First-principles data

crystal & space group & method & remark & result & experiment \\
\hline
Ti$_{4}$Co$_{2}$AgIn$_{4}$ & P2/m, monoclinic & r2SCAN & - & V/N 17.6 Å^3/atom & - \\
ZrPtAl & P$\bar{6}$2m, hexagonal & r2SCAN & - & magnetization M 0.00 Bohr magnetons per atom & - \\
LiLaO2 & P3m1 & HSE06 & - & calculated energy gap 5.58 eV & - \\
K3V5O14 & P31m & r2SCAN+U & - & V/N 14.9 Å^3/atom & volume 14.72 Å³/atom (100 K, diffraction) \\
La$_{2}$CuZn$_{4}$ & P4/nmm, tetragonal & r2SCAN & - & V/N 20.4 Å^3/atom & - \\
NaZnSb & P$\bar{6}$m2, hexagonal & HSEsol & - & E$_{f}$ -0.33 eV/atom & - \\
CuPO$_{3}$ & I$\bar{4}$m2, tetragonal & PBE & - & density 1.95 g cm⁻³; cohesive energy 4.82 eV/atom & - \\
Rb4Au5 & Pmmm & r2SCAN & - & E$_{f}$ -0.31 eV/atom & - \\
defect chalcopyrite CdGa$_{2}$S$_{4}$ & - & PBE & - & V/N 23.6 Å^3/atom & volume 22.37 Å³/atom (diffraction) \\
Sr$_{2}$IrVO$_{6}$ & Fm$\bar{3}$m, cubic & r2SCAN & - & V/N 11.7 Å^3/atom & - \\
ScTaO4 & I-4m2 & HSE06 & - & calculated energy gap 4.26 eV & - \\
Pb$_{3}$CdCl$_{8}$ & R$\bar{3}$m, rhombohedral & HSE06 & - & calculated direct gap E$_{g}$^dir 3.80 eV & - \\
Sr2Fe2W2O11 & R32 & r2SCAN+U & - & calculated direct gap E$_{g}$^dir 2.71 eV & - \\
HB$_{3}$O$_{4}$ & I2$_{1}$2$_{1}$2$_{1}$, orthorhombic & DD-r2SCANH & - & calculated energy gap 12.13 eV & - \\
LiCuFeF$_{6}$ & Pc, monoclinic & r2SCAN+U & - & V/N 10.9 Å^3/atom & - \\
Pd$_{2}$P$_{2}$O$_{7}$ & C2/m, monoclinic & r2SCAN & - & density 3.89 g cm⁻³; cohesive energy 4.78 eV/atom & - \\
CrCl & P4/nmm, tetragonal & r2SCAN+U & - & V/N 21.6 Å^3/atom & - \\
YCI & C2/m, monoclinic & PBEsol & - & V/N 24.2 Å^3/atom & volume 24.03 Å³/atom (diffraction) \\
Ce$_{2}$SbN$_{2}$ & I4/mmm, tetragonal & r2SCAN & - & E$_{f}$ -1.50 eV/atom & - \\
Cr$_{2}$O$_{3}$ & C2/c, monoclinic & r2SCAN+U & - & calculated energy gap 2.50 eV & Cr2O3 (R-3c): band gap 3.4 eV \\
Li$_{3}$CaF$_{5}$ & Immm, orthorhombic & HSE06 & - & calculated direct gap E$_{g}$^dir 9.72 eV & - \\
TlMnF$_{4}$ & C2/c, monoclinic & r2SCAN & the magnetic order is undecided & highest magnetic moment on any atom 3.25 Bohr magnetons; magnetization 0.51 T; E(lowest non-FM order) − E(FM) 0.0 meV per magnetic atom & TlMnF4 (phase not stated): ordered moment 3.13 μB (for Mn, 1.34 K, neutron powder diffraction) \\
LiSr$_{3}$LaFeO$_{8}$ & Amm2, orthorhombic & r2SCAN+U & - & magnetization M 0.29 Bohr magnetons per atom & - \\
Bi2AlCrO6 & Pc & r2SCAN+U & - & calculated direct gap E$_{g}$^dir 2.82 eV & - \\